Relaxed structures from a DFT study of interstitial As in Pb2ZrTiO6 (R3m)

They can include metastable forms and reference structures, such as a clean host or a free molecule. Learned potentials proposed many of the starting structures, and made any amorphous part.

A periodic cell (AsO36Pb12Ti6Zr6, charge -1), relaxed in r2SCAN:
61
Lattice="5.7339 -6.621 -4.7477 -2.867 8.2762 -4.7477 5.7339 6.621 4.7477" pbc="T T T"
O 4.334 2.364 -7.412
Ti 2.926 1.644 -6.102
O 1.451 5.506 -5.306
O 5.796 -1.703 -5.21
O 4.285 5.952 -5.176
O 4.289 0.785 -5.101
O 2.888 3.258 -5.124
O 7.117 5.906 -5.01
Pb 5.834 3.233 -4.851
Pb 0.315 3.386 -4.801
Pb 8.409 8.094 -4.792
Zr 5.786 -0.037 -3.893
Zr 8.679 4.841 -3.896
Zr 2.972 5.241 -3.713
O 2.046 7.053 -3.406
O 7.497 -0.702 -2.855
O 4.121 9.086 -2.888
O 1.519 9.463 -2.891
O 3.069 -3.277 -2.843
O 1.885 -0.967 -2.803
O 0.163 1.685 -2.753
O 5.946 1.746 -2.835
O 4.423 4.04 -2.798
O 1.519 4.092 -2.791
O 8.653 6.665 -2.789
O 7.151 4.165 -2.714
O 7.254 9.006 -2.725
O 4.567 -0.979 -2.582
Pb 2.944 2.041 -2.581
Pb -0.211 6.548 -2.506
Pb 5.564 -3.342 -2.431
Pb 8.528 1.516 -2.449
Pb 6.15 6.527 -2.438
Ti 2.558 8.208 -1.913
O 3.668 6.481 -1.822
Ti -0.012 3.258 -1.453
Ti 5.801 3.367 -1.464
Ti 2.939 -1.679 -1.397
Ti 8.648 -1.713 -1.445
O 1.218 7.546 -0.733
O 2.601 10.046 -0.561
O 8.76 0.053 -0.519
O 1.507 2.522 -0.53
O 4.365 2.487 -0.546
O 7.254 2.551 -0.472
O 4.382 12.392 -0.469
O 3.006 -0.083 -0.393
Pb 5.541 0.173 -0.421
O 10.14 2.486 -0.436
O 5.848 4.925 -0.393
O 7.349 7.336 -0.4
As 4.205 7.535 -0.35
Pb 8.673 4.755 -0.08
Pb 2.951 4.891 0.016
Zr 2.716 1.644 0.868
Zr 8.563 1.558 0.934
Zr 6.012 6.473 1.156
O 4.468 10.651 1.945
O 2.886 3.42 2.049
Pb 5.677 3.132 2.238
O 4.556 5.6 2.238
